DFT results

We ran r2SCAN+rVV10 on Li4PoTe (space group #123) and found that its volume is 23.5 Å³ per atom.
We ran HSE06 hybrid DFT on BaSrPtBr (space group #11) (constrained to the BaSrPtI lattice) and found that its density of states within about 0.2 eV of the Fermi level is 0.298 states/eV per atom.
We ran DFT (PBEsol) on ordered Ba0.5Ca0.5Sr2InO (space group #139) ([001]–[100] shear strain: +1.12%) (remark: without LO-TO splitting) and found that its highest zone-center phonon is 302 cm⁻¹.
We ran r2SCAN meta-GGA on B2 NiAl (space group Pm-3m) (-2% uniaxial strain along [110]) and found that its density of states within about 0.2 eV of the Fermi level is 0.404 states/eV per atom, its mean Fermi velocity is 7.122 10⁵ m/s, its energy relative to the unstrained cell is 4.022 meV/atom and its uniaxial stress, positive in tension is -5.280 GPa.
When ordered HgS0.8Se0.2 (space group #139) (constrained to the Pb5S4Se lattice) is calculated with r2SCAN meta-GGA, the density of states within about 0.2 eV of the Fermi level is 0.668 states/eV per atom.
When ordered HgSe0.25Te0.75 (space group #115) is calculated with PET-MAD-S 1.6 (machine-learned potential), the shear modulus (Hill average) is 10.94 GPa, the Young's modulus (Hill average) is 30.06 GPa, the elastic constant C11 is 60.08 GPa, the elastic constant C12 is 22.91 GPa, the elastic constant C13 is 36.18 GPa and the elastic constant C33 is 48.08 GPa.
We ran LAK on SrPbMo2O8 (space group #82) (remark: doubtful: it includes the strain energy of another functional's geometry) and found that its formation energy is -2.55 eV per atom.
When Ba2SrAg (space group P4mm) is calculated with PET-OMAD-S (machine-learned potential), the lowest optical phonon at the zone centre (negative if imaginary) is 37.19 cm⁻¹.
We ran HSE06 hybrid DFT on Sr2AgZn (space group #225) and found that its density of states within about 0.2 eV of the Fermi level is 0.757 states/eV per atom and its mean Fermi velocity is 5.806 10⁵ m/s.
When ordered Sc0.25Al0.75N (space group #38) (P = 10 GPa) is calculated with r2SCAN meta-GGA, the lowest optical phonon at the zone centre (negative if imaginary) is 169.7 cm⁻¹, the mean lattice thermal conductivity at 300 K is 94.93 W/(m K) and the mean lattice thermal conductivity at 300 K with a single isotope of each element is 95.02 W/(m K).
When ordered Ba0.25Sr0.25Ca0.5AuAg (space group #12) is calculated with PET-OMat-S (machine-learned potential), the shear modulus (Hill average) is 13.94 GPa, the Young's modulus (Hill average) is 37.92 GPa, the highest zone-centre vibration of the computed cell is 168.1 cm⁻¹, the energy of mixing from BaCaAu2Ag2 and SrCaAu2Ag2 in the P-3m1 structure is 2.963 meV/atom, the Poisson's ratio (Hill average) is 0.360 and the longitudinal speed of sound in a polycrystal is 2.798 km/s.
When HfAlSi (space group P3212) is calculated with HSE06 hybrid DFT, the density of states within about 0.2 eV of the Fermi level is 0.536 states/eV per atom.
We ran r2SCAN meta-GGA on wurtzite GaN (space group #186) ((10-10)-plane biaxial strain: +3%) (remark: without LO-TO splitting) and found that its highest zone-center phonon is 650 cm⁻¹. In the lab, unstrained GaN (P63mc) shows a highest zone-centre phonon of 692 cm⁻¹ (300 K, inelastic x-ray scattering).
We ran PET-OMat-S (machine-learned potential) on CuSn (space group #191) and found that its lowest optical phonon at the zone centre (negative if imaginary) is 51.65 cm⁻¹.
When β-cristobalite SiO2 (space group #122) (under uniaxial strain of +1% in the [100] direction) is calculated with DFT (PBEsol), the energy relative to the unstrained cell is 0.206 meV/atom and the uniaxial stress, positive in tension is 0.598 GPa.
We ran HSE06 hybrid DFT on CdMg2S2Se (space group #160) and found that its lattice constant a is 4.120 Å, its lattice constant c is 30.30 Å, its density is 3.401 g/cm³, its mean distance to the nearest neighbour is 2.503 Å, its shortest distance from Mg to its first shell of neighbours is 2.459 Å and its longest distance from Mg to its first shell of neighbours is 2.582 Å.
We ran Stillinger-Weber (force field) on ordered Hg0.5Zn0.5Te (space group #26) and found that its volume is 30.9 Å³ per atom.
When MgYNi2Si2 (space group #164) is calculated with r2SCAN meta-GGA, the density of states within about 0.2 eV of the Fermi level is 0.469 states/eV per atom, the Drude plasma energy (mean over directions) is 5.277 eV, the Drude plasma energy (in the basal plane) is 5.860 eV, the Drude plasma energy (along c) is 3.854 eV, the resistivity times mean free path, ρλ (mean over directions) is 10.82 10⁻¹⁶ Ω m² and the resistivity times mean free path, ρλ (in the basal plane) is 8.969 10⁻¹⁶ Ω m².
We ran MS0 on HfSi2C3 (space group #156) and found that its volume is 12.1 Å³ per atom.
We ran TASK on SrGeS2 (space group #166) and found that its computed band gap is 2.49 eV.
When ordered Zn0.2Cd0.8S0.4Se0.6 (space group #160) ((0001)-plane biaxial strain: +2%) is calculated with DFT (PBEsol), the lowest optical phonon at the zone centre (negative if imaginary) is 26.16 cm⁻¹.
We ran SevenNet-l3i5 (machine-learned potential) on C15 TaCo2 (space group #227) and found that its formation energy is -0.26 eV per atom.
When Cu2In (space group #227) is calculated with optB88-vdW, the computed band gap is 0.00 eV.
We ran DFT (PBEsol) on TaPdCu (space group #187) and found that its bulk modulus is 215 GPa.
When TaSe2H (space group #160) is calculated with HSE06+D3(BJ), the computed band gap is 2.26 eV.
We ran DFT (PBEsol) on BaCa2LaAu (space group P4/mmm) and found that its bulk modulus is 28 GPa.
We ran PET-MAD-S 1.6 (machine-learned potential) on ordered Mg0.25Cd0.75S0.5Te0.5 (space group #38) and found that its volume is 29.4 Å³ per atom.
When CoCu2Pd2 (space group P3m1) (at 16 GPa) is calculated with r2SCAN+SOC, the density of states within about 0.2 eV of the Fermi level is 0.624 states/eV per atom, the largest spin moment on one atom is 2.061 μB and the largest orbital moment on one atom, in size is 0.065 μB.
When antiperovskite Cr3PtN is calculated with MACE-MPA-0 (machine-learned potential) (remark: not the ground state), the volume is 11.2 Å³ per atom.
We ran WC on ordered Hf0.5Zr0.5RuBi (space group #115) and found that its computed band gap is 0.00 eV.
When wurtzite CdSe (space group #186) (uniaxial [1-100] strain of +2%, laterally clamped) is calculated with r2SCAN meta-GGA, the energy relative to the unstrained cell is 2.123 meV/atom and the uniaxial stress, positive in tension is 1.429 GPa.
We ran WC on CdPbN2 (space group I-42d) and found that its formation energy is 0.45 eV per atom.